r2SCAN+SOC gives Cu2ZnPbS2Se2 (Fmm2) a mean atomic volume of 22.2 Å³/atom.
SCAN+rVV10 gives Ni2CuSn (I4/mmm) (-2% biaxial strain in the (001) plane) a mean atomic volume of 12.5 Å³/atom. When unstrained Ni2CuSn (Fm-3m) is measured, the volume is 13.05 Å³/atom (diffraction).
PET-MAD-S 1.6 (machine-learned potential) predicts that In3Ga2As5 (Imm2) has a mean atomic volume of 26.1 Å³/atom.
SOGGA predicts that LaFe2In2B (P4/mmm) has a mean atomic volume of 16.6 Å³/atom.
HSE06 hybrid DFT predicts that CoCN2 (P6_3/mmc, No. 194) has a mean atomic volume of 8.8 Å³/atom.
AM05 predicts that Hf3Pt2 (P-3m1) has a mean atomic volume of 20.3 Å³/atom.
DFT (PBEsol) predicts that Ba2AlTe4 (P2_1/m, No. 11) has a mean atomic volume of 35.3 Å³/atom.
MS0 predicts that InGa3P3As (R3m) (-1.5% biaxial strain in the (0001) plane) has a mean atomic volume of 21.8 Å³/atom.
SCAN+rVV10 gives SO2 (P2_12_12_1, No. 19) (8 GPa) a mean atomic volume of 12.2 Å³/atom. As measured, SO2 (Aea2) at ambient pressure has a volume of 18.45 Å³/atom (143 K, diffraction).
r2SCAN+D3(BJ) gives Na2GaAlO4 (I-4, No. 82) a mean atomic volume of 12.3 Å³/atom.
BEEF-vdW predicts that Zr5NbAu2 (P-4m2, No. 115) has a mean atomic volume of 20.7 Å³/atom.
DFT (PBEsol) gives InGa2AlAs4 (Pmm2, No. 25) a mean atomic volume of 24.0 Å³/atom.
DFT (PBEsol) predicts that CGe5Si2 (P3m1) has a mean atomic volume of 19.3 Å³/atom.
optB88-vdW gives SrCuBi (P6_3/mmc, No. 194) a mean atomic volume of 27.9 Å³/atom.
HSE06 hybrid DFT predicts that Al4Nb7Mo (I4/mmm, No. 139) has a mean atomic volume of 16.8 Å³/atom.
HSE06 hybrid DFT predicts that Ta3WCo2 (Fmm2, No. 42) ((001) in-plane biaxial strain of +1.5%) has a mean atomic volume of 15.1 Å³/atom.
r2SCAN meta-GGA predicts that FrCsAt2 (P4/mmm, No. 123) ((001) in-plane biaxial strain of -1.6%) has a mean atomic volume of 52.7 Å³/atom.
HSE06 hybrid DFT gives ZrTi2C (C2/m) a mean atomic volume of 15.8 Å³/atom.
PET-MAD-S 1.6 (machine-learned potential) gives Pb8SSe3Te4 (R-3m, No. 166) a mean atomic volume of 32.0 Å³/atom.
PBEsol+D3(BJ) predicts that Ga4P3As (P3m1) has a mean atomic volume of 20.1 Å³/atom.
r2SCAN meta-GGA predicts that MgCd3Se4 (P-43m, No. 215) has a mean atomic volume of 28.2 Å³/atom.
optPBE-vdW predicts that MgAgGaTe3 (Cm, No. 8) has a mean atomic volume of 33.0 Å³/atom.
optPBE-vdW predicts that Ti2TaGe2Si4 (C222, No. 21) has a mean atomic volume of 15.2 Å³/atom.
WC predicts that TiNbSi2As2 (P4mm) has a mean atomic volume of 15.7 Å³/atom.